Simulation summary

1. I1 La2 Ni2 in P-6m2, (11-20) surface plane, slab thickness = 4.1 Å: DFT (LDA) (remark: doubtful) near-Fermi-level density of states (DOS, window half-width ≈ 0.2 eV) 0.563 states/eV per atom
2. corundum-type In2O3 in R-3c: DFT (PBEsol) theoretical widest DOS gap near the Fermi level EF 1.121 eV, theoretical E_gap (HOMO-LUMO) 1.121 eV [lab value: optical gap = 3.7 eV (corundum (α))]
3. Mo1 W6 in C2/m, (110) surface plane, slab thickness = 13.0 Å: DFT (PBEsol) average nearest-neighbor distance 2.646 Å, film thickness t from the outermost nuclear positions 11.98 Å, minimum nearest-neighbour distance 2.527 Å
4. ZrB12 (zirconium dodecaboride) in Fm-3m, (001) surface plane, slab thickness = 3.7 Å: DFT (PBEsol) near-Fermi-level density of states (DOS, window half-width ≈ 0.2 eV) 0.497 states/eV per atom
5. Cl2 F6 Ru1 V1 in Fm-3m, tantalum atom occupying a ruthenium lattice site, 1 in every 4 substituted: DFT (PBE) (remark: doubtful: the cells may be in different spin or electronic states, so their differences needn't come from the stated change) near-Fermi-level density of states (DOS, window half-width ≈ 0.4 eV) 1.146 states/eV per atom, total magnetic moment per cell 4.246 Bohr magnetons
6. Co2Al5 in C2/m, (001) surface, 11.9 Å film: PET-MAD-S 1.6 (machine-learned potential) E_surf 1.5 J/m²
7. CdZnTe2 in P3m1: DFT (PBE) atomic volume 33 Å^3/atom
8. In3AsSb2 in Imm2, (010) surface, 6.8 Å film: revTPSS IP 4.8 eV
9. zinc-blende GaP in F-43m, (110) surface, 7.8 Å film: HSE06@PBE CBM depth below vacuum 3.9 eV [lab value: electron affinity = 3.74 eV ((110) face, photoemission ionisation energy less the band gap)]
10. Mo3 Ta2 in Fmmm: EAM (force field) atomic volume 16 Å^3/atom
11. fcc iridium in Fm-3m, (001) surface plane, slab thickness = 7.7 Å: DFT (PBE) average nearest-neighbor distance 2.668 Å, film thickness t from the outermost nuclear positions 5.654 Å, minimum nearest-neighbour distance 2.668 Å
12. α-cristobalite germanium dioxide, (001) surface plane, slab thickness = 7.3 Å: HSE03 CBM depth below vacuum 5.7 eV
13. Ga1 In5 Se6 in Cm: DFT (LDA) (remark: doubtful: it includes the strain energy of another functional's geometry) heat of formation -0.5 eV per atom
14. Fe1 Ni2 Pd2 Pt1 in C2: EAM (force field) lowest zone-centre optic mode frequency (negative when imaginary) 83.96 cm⁻¹
15. HgZnS2 in R3m, (11-20) surface, 7.9 Å film: DFT (PBEsol) average nearest-neighbor distance 2.333 Å, film thickness t from the outermost nuclear positions 6.686 Å, minimum nearest-neighbour distance 2.261 Å
16. ZnZrO3 (zinc zirconate) in R3c: MACE-MPA-0+D3(BJ) (machine-learned potential) lowest zone-centre optic mode frequency (negative when imaginary) 76.72 cm⁻¹
17. C1 N2 Ti3 in P-3m1, (10-10) surface plane, slab thickness = 7.9 Å: DFT (LDA) electron work function 4.1 eV
18. Hf1 S2 Se2 Sn1 in Pm: PBE+D3(BJ) unit cell dimension a 5.968 Å, b 3.684 Å, unit-cell edge length c 6.527 Å, calculated density 6.010 g/cc, average nearest-neighbor distance 2.583 Å, cell angle beta (conventional cell) 91.15 deg
19. Au1 Mg3 in P63/mmc: PET-MAD-S 1.6 (machine-learned potential) heat of formation -0.4 eV per atom
20. Al1 Ga1 Ge1 O5 in Pc: DFT (PBE) atomic volume 12 Å^3/atom
21. GaAl5N6 in P31m, Si substituting for N (site 2 of 3), 1 in 18: DFT (r2SCAN) total magnetic moment per cell 0.999 Bohr magnetons, maximum local spin moment 0.220 Bohr magnetons
22. rock-salt ZrN in Fm-3m, (001) surface, 11.5 Å film: rSCAN theoretical energy gap 0.0 eV [lab value: bulk ZrN (Fm-3m): band gap = 0 eV (a metal, no gap)]
23. Pb1 Sb2 Te4 in R-3m: rev-vdW-DF2 atomic volume 33 Å^3/atom
24. Co3 Ni1 Si8 in Pmmm: DFT (PBE) near-Fermi-level density of states (DOS, window half-width ≈ 0.4 eV) 0.269 states/eV per atom